compound & symmetry & case & theory & remark & calculated bandgap energy [eV] & observed \\
\hline
Ta2Al3 & P4/m & on the lattice of Ta2Ga3 & PW91 & - & 0.0 & - \\
ordered Ga$_{0.5}$Al$_{1.5}$O$_3$ & R3 & - & HSE06@PBE & - & 6.6 & Ga0.5Al1.5O3 (alloy, R-3c): band gap = 7.88 eV (film, XPS energy-loss onset) \\
SiPSe$_3$ & C2/m & - & WC & - & 0.0 & - \\
CdCl2 & P-4m2 & - & PBE0@PBE & - & 5.1 & CdCl2 (phase not stated): band gap = 6.7 eV (35 K, approximate, onset of interband transition above exciton peak, reflectance) \\
ordered Ga$_{0.75}$Al$_{0.25}$P & Cm & -1.5% biaxial strain in the (001) plane & MS2 & - & 1.7 & - \\
ordered SnS$_{1.5}$Se$_{0.5}$ & P3m1 & +3% biaxial strain in the (11-20) plane, other dimensions held & PBE+D3(BJ) & - & 0.6 & - \\
RbCaInP$_2$ & P$\bar{4}$m2 & -2.4% biaxial strain in the (001) plane & HSE06@PBE & - & 1.7 & - \\
MnNi$_2$Cu$_2$ & I4/mmm & - & vdW-DF-C09 & - & 0.0 & - \\
In$_2$GaAlSe$_6$ & R3 & - & DFT-r2SCAN & - & 0.2 & - \\
CdSnO2 & I4mm & - & DFT-PBE & - & 0.7 & - \\
TiMoCN & Cm & -3.6% biaxial strain in the (001) plane, other dimensions held & DFT-PBEsol & - & 0.0 & - \\
PbSn$_4$Te$_5$ & I4/mmm & - & rSCAN & - & 0.3 & - \\
Li$_3$LaPSb & P3m1 & on the lattice of Li3LaPAs & DFT (LDA) & doubtful: the gap is so narrow that the bands may be crossed or inverted & 0.1 & - \\
Al$_2$Cu & P$\bar{3}$m1 & +2.4% biaxial strain in the (0001) plane & DFT (LDA) & - & 0.0 & unstrained Al2Cu (Al2Cu type, I4/mcm): band gap = 0 eV (a metal, no gap) \\
ordered Zr$_{0.5}$Ti$_{0.5}$O$_2$ & I4$_1$/amd & +1.5% biaxial strain in the (100) plane & DFT-PBE & - & 3.3 & unstrained Zr0.5Ti0.5O2 (alloy, Pbcn): band gap = 3.65 eV (diffuse reflectance at room temperature) \\
TaWC$_2$ & P4/mmm & -1.5% biaxial strain in the (001) plane & DFT-PBEsol & - & 0.0 & - \\